r2SCAN meta-GGA predicts that thallium bismuth sulfide (TlBiS₂) (space group R-3m, rhombohedral) (4 GPa) has a melting point of 1278 K. As measured, TlBiS2 (R-3m) at ambient pressure has a melting point of 1013 K.
r2SCAN meta-GGA predicts that LiI (space group Fm-3m) (at 1 GPa) has a melting point of 901.5 K. Experimentally, LiI (cubic, Fm-3m) at ambient pressure has a melting point of 469 °C.
GGA-PBEsol gives CZTSe (Cu₂ZnSnSe₄) (space group I-42m, tetragonal) a melting point of 784.7 K. Measurements on Cu2ZnSnSe4 (I-4) find a melting point of 805 °C, or 1078 K (incongruent).
r2SCAN meta-GGA gives 2H-zinc selenide a melting point of 1657 K. In the lab, it shows a melting point of 1793 K (handbook value).
r2SCAN meta-GGA predicts that NaCl-type lithium bromide has a melting point of 732.4 K. As measured, it has a melting point of 823 K.
r2SCAN meta-GGA predicts that rock-salt sodium bromide has a melting point of 952.5 K. In experiments on NaBr (Fm-3m), the melting point is 750 °C.
r2SCAN meta-GGA predicts that sodium iodide (NaI) (space group Fm-3m, cubic) has a melting point of 848.1 K. In experiments on it, the melting point is 935 K.
r2SCAN meta-GGA predicts that antifluorite dicalcium silicide has a melting point of 1461 K.
r2SCAN meta-GGA predicts that rock-salt SrSe (space group Fm-3m) (at 4 GPa) has a melting point of 3156 K. Experiment gives SrSe (Fm-3m) at ambient pressure a melting point of 1873 K (phase diagram).
r2SCAN meta-GGA gives cobalt monoboride (CoB) (space group Pnma, orthorhombic) (10 GPa) a melting point of 2116 K. Measurements on CoB (FeB type, Pnma) at ambient pressure find a melting point of 1500 °C.
r2SCAN meta-GGA predicts that CsCl-type cesium bromide (space group Pm-3m, cubic) (3 GPa) has a melting point of 1770 K. As measured, CsBr (Pm-3m) at ambient pressure has a melting point of 909.15 K.
r2SCAN meta-GGA predicts that tetragonal magnesium fluoride (10 GPa) has a melting point of 1998 K. When MgF2 (P42/mnm) at ambient pressure is measured, the melting point is 1536 K (CRC Handbook value).
GGA-PBEsol gives NiAs-type nickel bismuthide (remark: doubtful: the result may have an error that comes from the set-up or the analysis) a melting point of 904.9 K. Experiment gives it a melting point of 638 °C, or 911 K (incongruent, peritectic formation temperature, thermal analysis).
r2SCAN meta-GGA predicts that CdAs2 (space group I4122) has a melting point of 862.8 K. When CdAs2 (I4122) is measured, the melting point is 900.5 K (maximum melting temperature, slightly As-deficient (66.660 at.% As), vapor pressure scanning).
r2SCAN meta-GGA gives B20 RuGe (8 GPa) a melting point of 1883 K. Measurements on RuGe (P213) at ambient pressure find a melting point of 1783 K (differential thermal analysis).
r2SCAN meta-GGA predicts that rock-salt sodium fluoride has a melting point of 1283 K. Experimentally, it has a melting point of 1268 K.
r2SCAN meta-GGA predicts that magnesium plumbide (Mg₂Pb) (space group Fm-3m, cubic) has a melting point of 863.4 K. Measurements on it find a melting point of 823 K (by thermal analysis).
r2SCAN meta-GGA gives rock-salt silver chloride a melting point of 469.0 K. When it is measured, the melting point is 455 °C (face centered cubic).
r2SCAN meta-GGA gives rock-salt cesium chloride (space group Fm-3m, cubic) a melting point of 785.2 K. Experiment gives CsCl (Fm-3m) a melting point of 646 °C (β, NaCl type).
r2SCAN meta-GGA predicts that potassium chloride (KCl) has a melting point of 957.8 K. Experimentally, it has a melting point of 1045 K (cubic).
r2SCAN meta-GGA gives chalcopyrite AgGaSe2 (space group I-42d) a melting point of 1112 K. When it is measured, the melting point is 847 °C.
r2SCAN meta-GGA predicts that lithium fluoride (LiF) (2.5 GPa) has a melting point of 1455 K. Experimentally, LiF (rock-salt, Fm-3m) at ambient pressure has a melting point of 848 °C.
r2SCAN meta-GGA predicts that B20 cobalt monosilicide has a melting point of 1900 K. Experiment gives it a melting point of 1690 K.
GGA-PBEsol gives rhombohedral antimony (space group R-3m, rhombohedral) (1 GPa) a melting point of 760.0 K. In experiments on Sb (R-3m) at ambient pressure, the melting point is 630.5 °C (freezing point).